First-principles data

Q: What does PBE give for RbAlGeO₄ [P6₃]?
A: The shear modulus (Hill average) is 31.06 GPa, the Young's modulus (Hill average) is 78.83 GPa, the elastic constant C11 is 88.95 GPa, the elastic constant C12 is 30.18 GPa, the elastic constant C13 is 31.87 GPa and the elastic constant C33 is 164.4 GPa.

Q: What does HSE06@PBE give for rutile GeO2 [P42/mnm] (under -0.5% of biaxial strain in the (001) plane)?
A: The theoretical widest gap near the Fermi level is 3.481 eV and the theoretical gap between filled and empty levels is 3.481 eV.
Experiment gives unstrained GeO2 (rutile, P42/mnm) a band gap of 4.68 eV.

Task: estimate the PW91 result for a (100) slab of rutile (titanium dioxide) (4.6 Å film).
Answer: ionization potential 8.06 eV
In experiments on TiO2 (P42/mnm), the ionisation energy is 8.2 eV ((110) face).

Task: estimate the PBE result for a (001) slab of AgFeAs [P4/nmm] (12.2 Å film) (remark: doubtful).
Answer: surface energy 0.68 J/m²